Computed values

compound & symmetry & case & functional & remark & result & measured \\
\hline
ordered Hf0.5Ti0.5Ge & R-3m & - & SCAN & - & mean atomic volume 18.1 Å³/atom & - \\
B1 Ga1 Sb2 & P3m1 & - & DFT-LDA & - & crystal density 6.014 g/cc; mean NN distance 2.364 Å; a 3.941 Å; cell length c 6.651 Å; average distance from the B site to its 4 nearest neighbors 2.353 Å & - \\
Si8 Ta1 W2 Zr1 & C222 & -3% uniaxial strain parallel to [100] & DFT (PBE) & doubtful: it includes the strain energy of another functional's geometry & energy relative to the unstrained structure 15.44 meV per atom & - \\
ordered Sn0.5Ge0.5S0.5Te0.5 & Cm & -3% uniaxial strain parallel to [010] & PBE0@PBE & - & calculated energy gap 1.05 eV & - \\
NaCl-type ZnSe & - & - & r2SCAN meta-GGA & - & density of states N(E) averaged over approximately EF ± 0.2 eV 0.253 states/eV per atom; mean Fermi speed 4.450 10⁵ m/s & - \\
C54-TiSi2 & - & at 4.5 gigapascals & DFT (PBE) & - & density of states N(E) averaged over approximately EF ± 0.2 eV 0.359 states/eV per atom & - \\
Al2 Co4 Nb1 Ti1 & Pmm2 & +1% uniaxial strain parallel to [001] & DFT (PBEsol) & - & mean atomic volume 12.6 Å³/atom & - \\
fcc Ru & - & - & optB88-vdW & - & mean atomic volume 13.9 Å³/atom & Ru (P63/mmc): volume = 13.57 Å³/atom (diffraction) \\
Cl1 O1 Ti1 & - & sheet & HSE06 hybrid DFT & - & calculated energy gap 0.00 eV & - \\
B2 N1 P1 & P-6m2 & - & PBE+D3 & - & directional harmonic mean hole mass ⟨1/mh*⟩⁻¹ 0.099 m_0 & - \\
Ge1 Si11 & Cm & using the SnSi11 cell parameters & DFT (PBE) & - & calculated Eg (direct) 0.726 eV & - \\
B1 In1 N2 & R3m & - & DFT (PBE) & doubtful: the cell is unstable against strain in DFT & elastic constant C11 -918.1 GPa; elastic constant C12 1245 GPa; elastic constant C13 102.1 GPa; elastic constant C33 504.5 GPa; elastic constant C44 21.15 GPa & - \\
Ge1 Ni1 Pd1 Si1 & Pmn21 & -1% equibiaxial strain in (100) & r2SCAN meta-GGA & - & density of states N(E) averaged over approximately EF ± 0.2 eV 0.303 states/eV per atom; energy relative to the unstrained structure 0.330 meV per atom; ⟨σ∥⟩ (tension positive) -0.170 GPa & - \\
Ag1 Bi1 Li2 & Pm-3m & - & RPBE & doubtful: it includes the strain energy of another functional's geometry & formation energy per atom -0.24 eV per atom & - \\
O1 Sn1 & - & sheet & HSE06 hybrid DFT & - & ionization potential 6.09 eV & - \\
Al1 Nb1 O6 Pb2 & P4/mmm & - & DFT (PBE) & without LO-TO splitting & highest-frequency Γ mode without LO–TO splitting 682 cm⁻¹ & - \\
C4 Co1 Sc3 & Immm & -1% uniaxial strain parallel to [100] & SCAN & - & calculated energy gap 0.00 eV & unstrained C4 Co1 Sc3 (Immm): band gap = 0 eV (a metal, no gap) \\
ordered Ge0.5Si0.5O2 & P321 & (0001) biaxial strain, ε∥ = +2%, ε⊥ = 0 & DFT (PBEsol) & - & average electron effective mass 0.59 m_0 & - \\
wurtzite MgSe & P63mc & - & PET-MAD-S 1.6 (machine-learned potential) & - & bulk modulus B 48 GPa & MgSe (Fm-3m): bulk modulus = 62.8 GPa (powder, energy-dispersive X-ray diffraction under pressure) \\
Ga1 In2 Sb3 & Imm2 & -4.5% uniaxial strain parallel to [010] & r2SCAN meta-GGA & - & energy relative to the unstrained structure 15.66 meV per atom; applied uniaxial stress (σ > 0 for tension) -3.409 GPa & - \\
Fe2 Ir1 Pd1 & P4/mmm & +0.8% equibiaxial strain in (001) & revPBE & - & largest atomic spin magnetic moment 2.962 μB & - \\
N3 Sc2 Y1 & C2/m & 44% unlike-species pairs, C2/m ordering & PET-OMAD-S+D3(BJ) (machine-learned potential) & - & formation energy per atom -2.11 eV per atom & - \\
CsScCl3 & P63/mmc & - & DFT (PBEsol) & - & calculated energy gap 0.00 eV & - \\
ordered Si0.5Sn0.5ZrO4 & Amm2 & - & DFT (PBEsol) & doubtful & directional harmonic mean hole mass ⟨1/mh*⟩⁻¹ 2.232 m_0 & - \\
Ag1 Au1 Mg2 & Fm-3m & - & r2SCAN meta-GGA & - & density of states N(E) averaged over approximately EF ± 0.2 eV 0.255 states/eV per atom; mean Fermi speed 13.31 10⁵ m/s & - \\
rocksalt CsF & Fm-3m & at 2 gigapascals & DFT (PBEsol) & - & calculated energy gap 5.50 eV & CsF (Fm-3m) at ambient pressure: band gap = 10.0 eV \\
Ag3 Bi2 Cu3 & Pmm2 & -3% equibiaxial strain in (001) & PET-MAD-S 1.6 (machine-learned potential) & - & energy relative to the unstrained structure 7.059 meV per atom; ⟨σ∥⟩ (tension positive) -1.771 GPa & - \\
As1 N1 Sc2 & Cm & - & DFT (PBEsol) & - & mean atomic volume 18.9 Å³/atom & - \\
wurtzite GaAs & P63mc & +1.5% biaxial strain in the (0001) plane & PBEsol+D3 & without LO-TO splitting & highest-frequency Γ mode without LO–TO splitting 268 cm⁻¹ & GaAs (P63mc): highest zone-centre phonon = 267 cm⁻¹ (nanostructure, Raman scattering at room temperature) \\
MgZn3S2Se2 & P3m1 & at 2 GPa & HSE06@PBE & - & calculated energy gap 2.99 eV & - \\
Hf1 S1 Se1 & P3m1 & - & PBE+D3(BJ) & - & crystal density 6.982 g/cc; mean NN distance 2.595 Å; a 3.662 Å; cell length c 23.72 Å; average distance from the Hf site to its 6 nearest neighbors 2.606 Å & - \\
Ag1 Bi2 Sb2 & P-3m1 & at 2 gigapascals & DFT (PBE) & - & density of states N(E) averaged over approximately EF ± 0.2 eV 0.478 states/eV per atom & - \\